First-principles data

Calculations on Y2SbTe4 (R-3m) with vdW-DF-cx yield an atomic volume of 33 Å3/atom. Calculations on Ti5GeN4 (P63/mmc) with r2SCAN meta-GGA yield an atomic volume of 11 Å3/atom. Calculations on VTe3 (Cmcm) with r2SCAN+rVV10 yield an atomic volume of 25 Å3/atom. With HSE06 hybrid DFT, we obtain for monoclinic LaTaO4 an atomic volume of 14 Å3/atom. Measurements on it find a volume of 13.59 Å³/atom (diffraction). With GGA-PBEsol, we obtain for MgIn (P4/mmm) an atomic volume of 22 Å3/atom. In the lab, MgIn (P4/mmm) shows a volume of 23.03 Å³/atom (diffraction). Calculations on TiTe2 (R3m) with r2SCAN+rVV10 yield an atomic volume of 28 Å3/atom. As measured, TiTe2 (P-3m1) has a volume of 26.76 Å³/atom (diffraction). With r2SCAN+rVV10, we obtain for NaTaO3 (R3c) an atomic volume of 12 Å3/atom. Experimentally, NaTaO3 (Pnma) has a volume of 12.54 Å³/atom (diffraction). With r2SCAN+rVV10, we obtain for AgO2 (P-3m1) an atomic volume of 11 Å3/atom.